{"compound": "orthorhombic manganese(III) oxide", "space_group": "Pbca, No. 61", "method": "revPBE", "mean atomic volume [Å³ per atom]": 10.9, "lab value": "volume 10.44 Å³/atom (diffraction)"}
{"compound": "zircon-type lutetium phosphate", "method": "optB86b-vdW", "mean atomic volume [Å³ per atom]": 11.6, "lab value": "volume 11.40 Å³/atom (diffraction)"}
{"compound": "rhodochrosite (manganese carbonate)", "method": "PBE", "formation enthalpy [eV/atom]": -1.41, "lab value": "formation enthalpy -895 kJ/mol (MgCO3 type, 298 K)"}
{"compound": "cubic iron chromite", "space_group": "Fd-3m, No. 227", "method": "rVV10", "bulk modulus [GPa]": 180, "lab value": "bulk modulus 184.8 GPa (normal spinel, literature compression study)"}
{"compound": "Gd5Si3", "space_group": "P63/mcm", "method": "vdW-DF-cx", "net magnetic moment μ [μ_B/atom]": 4.64}
{"compound": "monoclinic europium oxysulfate", "space_group": "C2/c, No. 15", "method": "r2SCAN", "mean atomic volume [Å³ per atom]": 12.4, "lab value": "volume 12.36 Å³/atom (diffraction)"}
{"compound": "perovskite potassium nickel trifluoride", "space_group": "Pm-3m, No. 221", "method": "PBE0", "isotropic shear modulus [GPa]": 43.8, "Young's modulus (isotropic average) [GPa]": 111, "ν_iso": 0.274, "stiffness matrix element C11 [GPa]": 154, "stiffness matrix element C12 [GPa]": 46.3, "stiffness matrix element C13 [GPa]": 46.3, "lab value": "shear modulus 45.6 GPa (perovskite, 298 K, Hill average of measured single-crystal constants, ultrasonic pulse), Poisson's ratio 0.273 (cubic perovskite, 298 K, Hill average of measured single-crystal elastic constants, ultrasonic pulse)"}
{"compound": "orthorhombic rubidium tetrachlorocuprate", "space_group": "Cmce, No. 64", "method": "revTPSS", "isotropic shear modulus [GPa]": 7.91, "Young's modulus (isotropic average) [GPa]": 20.0, "ν_iso": 0.268, "stiffness matrix element C11 [GPa]": 32.6, "stiffness matrix element C12 [GPa]": 8.8, "stiffness matrix element C13 [GPa]": 8.8}
{"compound": "Aurivillius-phase strontium bismuth niobate", "space_group": "Cmc21, No. 36", "method": "PBE0", "calculated minimum direct band gap [eV]": 4.52, "lab value": "band gap 3.43 eV (powder, UV-visible absorption edge)"}
{"compound": "tetragonal Sm2Ti2O5S2", "space_group": "I4/mmm, No. 139", "method": "revPBE+D3", "a-axis length [Å]": 3.808, "unit-cell parameter c [Å]": 22.988, "lab value": "a = 3.819, c = 22.964 Å (diffraction)"}
{"compound": "PbFCl-type bismuth oxybromide", "method": "r²SCAN+D4", "highest phonon frequency as q → 0 including the nonanalytic term [cm-1]": 525}
{"compound": "Mn2Al3Si3O11(OH)3", "space_group": "P21/m", "method": "optB88-vdW", "spin moment per Mn atom [μ_B]": 4.17}
{"compound": "orthorhombic Sr2Co2O5", "space_group": "Ima2, No. 46", "method": "HSE06+D3", "mean atomic volume [Å³ per atom]": 12.9, "lab value": "volume 13.36 Å³/atom (diffraction)"}
{"compound": "sellaite (magnesium fluoride)", "method": "HSE06", "formation enthalpy [eV/atom]": -3.69, "lab value": "formation enthalpy -1124.2 kJ/mol (sellaite, 298.15 K)"}
{"compound": "titanite (calcium titanium silicate)", "space_group": "C2/c, No. 15", "method": "LDA", "formation enthalpy [eV/atom]": -3.41, "lab value": "CaTiSiO5 (sphene): formation enthalpy -619 kcal/mol"}
{"compound": "monoclinic CsInTe2", "space_group": "C2/c, No. 15", "method": "HSE06", "formation enthalpy [eV/atom]": -0.91}
{"compound": "hexagonal Nd3Ni13B2", "space_group": "P6/mmm, No. 191", "method": "PBE+D3", "mean atomic volume [Å³ per atom]": 12.9, "lab value": "volume 13.14 Å³/atom (diffraction)"}
{"compound": "orthorhombic mercuric sulfate", "space_group": "Pmn21, No. 31", "method": "r²SCAN+D4", "mean atomic volume [Å³ per atom]": 12.7, "lab value": "volume 12.59 Å³/atom (diffraction)"}
{"compound": "B2 thallium bromide", "method": "r²SCAN+rVV10", "optical permittivity ε_opt": 5.73, "lab value": "electronic permittivity 5.41 (CsCl type)"}
{"compound": "cubic tungsten", "space_group": "Im-3m, No. 229", "method": "PBE+D3", "vL [km s⁻¹]": 5.26, "shear wave velocity [km s⁻¹]": 2.89, "Debye temperature TD [K]": 382, "lab value": "longitudinal speed of sound 5.41 km/s (bulk (plate) velocity, drawn), transverse speed of sound 2.89 km/s (ultrasonic), Debye temperature 383 K (A2)"}
{"compound": "rhombohedral cesium germanium chloride", "space_group": "R3m, No. 160", "method": "r²SCAN+rVV10", "cohesive energy per atom [eV/atom]": 3.35}
{"compound": "rock-salt LiBr", "space_group": "Fm-3m", "method": "HSEsol", "isotropic shear modulus [GPa]": 19.3, "Young's modulus (isotropic average) [GPa]": 47.5, "ν_iso": 0.228, "stiffness matrix element C11 [GPa]": 51.8, "stiffness matrix element C12 [GPa]": 17.7, "stiffness matrix element C13 [GPa]": 17.7, "lab value": "shear modulus 15.06 GPa (rock salt, 295 K, Hill average of single-crystal elastic constants, ultrasonic pulse), Young's modulus 37.67 GPa (NaCl structure, polycrystal, 298 K, Voigt-Reuss-Hill average of single-crystal constants, from single-crystal elastic constants), Poisson's ratio 0.253 (rock salt, 295 K, Hill average of single-crystal elastic constants, ultrasonic pulse), C11 39.4 GPa (300 K), C12 18.8 GPa (single crystal, 298 K)"}
{"compound": "orthorhombic titanium(III) oxychloride", "space_group": "Pmmn, No. 59", "method": "PBE+D3", "mean atomic volume [Å³ per atom]": 16.0, "lab value": "volume 17.14 Å³/atom (diffraction)"}
{"compound": "SrSn2Se4", "space_group": "Fdd2", "system": "on the r2SCAN+rVV10 structure", "method": "G0W0@r²SCAN", "remark": "it relaxed far from the starting structure", "calculated minimum direct band gap [eV]": 2.26}
{"compound": "orthorhombic CsSmCdSe3", "space_group": "Cmcm, No. 63", "method": "B3LYP", "remark": "4f levels left out", "calculated bandgap energy [eV]": 3.21, "lab value": "band gap 2.47 eV (single crystal, (010) face)"}
{"compound": "hexagonal bismuth tellurochloride", "space_group": "P63mc, No. 186", "system": "lattice parameters and atomic positions from r2SCAN+rVV10", "method": "HISS", "calculated bandgap energy [eV]": 2.02, "lab value": "band gap 0.7 eV (polar hexagonal layered, optical spectroscopy)"}
{"compound": "malayaite (CaSnSiO5)", "method": "BEEF-vdW", "bulk modulus [GPa]": 108}
{"compound": "NaCl-type strontium selenide", "method": "optB88-vdW", "a-axis length [Å]": 6.261, "lab value": "a = 6.246 Å (rock salt)"}
{"compound": "MoSi2-type Hf2Cu", "method": "LAK", "formation enthalpy [eV/atom]": -0.13}
{"compound": "Cu3Au-type ScPt3", "method": "LAK", "formation enthalpy [eV/atom]": -1.05, "lab value": "formation enthalpy -380 kJ/mol, or -0.98 eV/atom"}
{"compound": "rhombohedral nickel subsulfide", "space_group": "R32, No. 155", "method": "PBE", "a-axis length [Å]": 5.723, "unit-cell parameter c [Å]": 7.134, "lab value": "a = 5.746, c = 7.134 Å (heazelwoodite, rhombohedral)"}
{"compound": "In4(P2S6)3", "space_group": "P21/c", "method": "BEEF-vdW", "calculated bandgap energy [eV]": 1.40}